CsRbAg2S2 (P4mm) by PBEsol+D4 -> calculated minimum direct energy gap 0.801 eV
RuAl (Amm2) by DFT (r2SCAN) -> V/N 15 Å³/atom; vs experiment: RuAl (Pm-3m): volume 13.39 Å³/atom (diffraction)
Sr3Al2MoO9 (P-3m1) by DFT (PBEsol) -> V/N 11 Å³/atom
RbKLiBi (P2_1/m) by MS0 -> conduction-band effective mass 0.14 m_0
SiSn (P6_3mc), at 4 GPa by DFT (PBEsol) (remark: doubtful) -> direction-averaged lattice contribution to the thermal conductivity at room temperature 42.95 W/(m·K), κ_L (⊥ c, 300 K) 45.34 W/(m·K), κ_L along the c axis at room temperature 38.15 W/(m·K), directionally averaged lattice thermal conductivity at room temperature without isotope scattering 49.31 W/(m·K)
BaPb3Sb2O (I4mm) by DFT (r2SCAN) (remark: doubtful) -> conduction-band effective mass 0.24 m_0
ZnCoB (P4/nmm) by DFT (PBEsol) -> compression modulus 189 GPa
L10 VPt, +4.5% (100) biaxial strain by SCAN -> DOS within ~0.2 eV of E_F 0.651 states/eV per atom, average Fermi velocity 4.789 10⁵ m/s, strain energy 101.2 meV per atom, mean biaxial stress (tension positive) 25.05 GPa
Zr3Pd4As4 (I-42m) by hybrid DFT (HSE06) -> frequency of the lowest Γ-point optical mode (negative values denote imaginary frequencies) 89.69 1/cm
Ti2PtPdGa2 (P-6m2), at 4 GPa by DFT (r2SCAN) -> calculated band gap 0.0 eV
Pb3SnS4 (R-3m), +2.4% biaxial strain in the (0001) plane, other dimensions held by SevenNet-0 (machine-learned potential) -> strain energy 10.01 meV per atom, mean biaxial stress (tension positive) 2.399 GPa
Al4NP2As (P-4m2) by DFT (r2SCAN) (remark: without LO-TO splitting) -> highest Γ-point phonon frequency 529 1/cm
Ca2OPo (P4/nmm) by PET-MAD-S 1.6 (machine-learned potential) -> frequency of the lowest Γ-point optical mode (negative values denote imaginary frequencies) 47.29 1/cm
LiZnN (F-43m) by DFT (PBEsol) -> V/N 10 Å³/atom; vs experiment: volume 9.67 Å³/atom (diffraction)
ScTaP2 (R-3m) by DFT (LDA) -> calculated band gap 0.0 eV
Pb3CdS2Se2 (R-3m) by DFT (PBEsol) -> C13 48.54 GPa, C33 87.08 GPa, C44 33.69 GPa, Poisson's ratio (Voigt–Reuss–Hill average) 0.327, polycrystalline longitudinal elastic wave velocity v_l 3.459 km/s, speed of sound (shear waves, polycrystal) 1.754 km/s
Na2ThAs2 (P-3m1), +2.4% biaxial strain in the (11-20) plane by DFT (PBEsol) -> V/N 27 Å³/atom
BaAuO2 (C2/m) by DFT (r2SCAN) -> isotropic shear modulus μ (Hill approximation) 26.36 GPa, Young's modulus E in the Hill approximation 71.49 GPa, Poisson's ratio (Voigt–Reuss–Hill average) 0.356, polycrystalline longitudinal elastic wave velocity v_l 3.741 km/s, speed of sound (shear waves, polycrystal) 1.769 km/s
TiAuIn2 (P4/mmm), -3.6% axial strain along [001] at fixed cross-section by hybrid DFT (HSE06) -> calculated band gap 0.0 eV
BaSr2CaS4 (P2/m) by r2SCAN+D3(BJ)-ATM -> V/N 28 Å³/atom
Sb2S3 (P2_1/c), -1.6% (010) biaxial strain by HSE06+D3(BJ) -> calculated band gap 2.2 eV; vs experiment: unstrained Sb2S3 (orthorhombic, Pnma): band gap 1.7 eV (300 K)
Cu2MgSiSe2Te2 (Fmm2) by GW (G0W0 from HSE06) -> calculated minimum direct energy gap 1.599 eV
Cd4SnS4Te (R3m) by PET-OMat-S (machine-learned potential) -> frequency of the lowest Γ-point optical mode (negative values denote imaginary frequencies) 18.49 1/cm
Te2P2S (R-3m) by HSE06+D3 -> calculated minimum direct energy gap 1.093 eV
Hg3SbAs2P3 (P31m) by r2SCAN+D3(BJ) -> density ρ 6.760 g cm⁻³, mean nearest-neighbour distance 2.744 angstrom, unit cell dimension a 6.058 angstrom, unit-cell parameter c 7.470 angstrom, mean As–neighbor distance (3 nearest neighbors) 2.360 angstrom, mean Sb–neighbor distance (3 nearest neighbors) 2.565 angstrom
SbNbO4 (Cmc2_1), under biaxial strain of +1.6% in the (001) plane, other dimensions fixed by PET-MAD-S 1.6+D3(BJ) (machine-learned potential) -> frequency of the lowest Γ-point optical mode (negative values denote imaginary frequencies) 43.20 1/cm
Ti4AuSnC2 (P-6m2), on the lattice of V4AuSnC2 by DFT (PBEsol) -> phonon-limited basal-plane resistivity at room temperature 27.68 μΩ cm, phonon-limited resistivity along the c axis at room temperature 50.17 μΩ cm, electronic MFP λ_e (T = 300 K) 5.597 nm
CdHgS2 (C2), under biaxial strain of +2.4% in the (010) plane, other dimensions fixed by hybrid DFT (HSE06) -> calculated band gap 1.6 eV
Ti2Al3Ag3 (Pm) by DFT (LDA) (remark: doubtful: it includes the strain energy of another functional's geometry) -> energy of mixing ΔE_mix (reference states: TiAg3 and TiAl3, both in space group P63/mmc) -100.8 meV per atom
tetragonal BaO2, under +1.5% shear between [001] and [110] by DFT (r2SCAN) -> frequency of the lowest Γ-point optical mode (negative values denote imaginary frequencies) 169.3 1/cm
IrPdCuAl (F-43m) by WC -> DOS within ~0.2 eV of E_F 0.378 states/eV per atom, average Fermi velocity 5.379 10⁵ m/s
Mg2SnSe4 (I-42m), in the Mg2GeSe4 lattice by hybrid DFT (HSE06) -> calculated minimum direct energy gap 2.733 eV